Computed values

Q: What does r²SCAN with the coupling to phonons give for Ti2NbWC4 (space group P2/m, no. 10)?
A: The γ (r2SCAN) is 12.40 mJ/(mol K²).

Task: estimate the r²SCAN+DMFT at 600 K with a fixed double counting, paramagnetic, with an assumed rate for phonons result for D019 Co3Pt (space group P63/mmc) (double counting: fixed, bands: r2scan, kelvin: 600).
Answer: ρ(T = 600 K) calculated within DMFT 40 μΩ·cm

Q: What does a learned potential, on a structure that the potential relaxed and DFT didn't give for Ir3Ga2Sn (space group P63/mmc)?
A: The V_MLIP (MLIP-relaxed geometry, not DFT-relaxed) is 15.58 Å^3/atom, the MLFF formation energy E_form of the MLFF-optimised structure without DFT re-optimisation is -0.334 eV atom⁻¹ and the MLIP energy above competing phases (MLIP-relaxed structure, no DFT relaxation) is 71 meV/atom.

Task: estimate the r²SCAN, from the optical spectrum result for half-Heusler MgAuSn (space group F-43m, no. 216).
Answer: ωp,intra 6.79 eV

Q: What does r²SCAN+U give for NiMn2F6 (space group R3, no. 146)?
A: The site magnetic moment (max.) is 4.25 Bohr magnetons and the μ_0M_s is 0.19 T.

In the lab, BaSb2 (P21/m) shows a volume of 34.73 Å³/atom (293 K, diffraction).
Q: What does DFT-r2SCAN give for BaSb2 (space group I4/mmm, no. 139)?
A: The cell volume per atom is 38.0 Å^3/atom.

Q: What does r²SCAN+rVV10 give for K2Sn2S3 (space group I213)?
A: The elastic shear modulus is 4 GPa and the tensile modulus is 11 GPa.

Task: estimate the DFT-r2SCAN result for TiSn (space group P63/mmc, no. 194).
Answer: cell volume per atom 22.2 Å^3/atom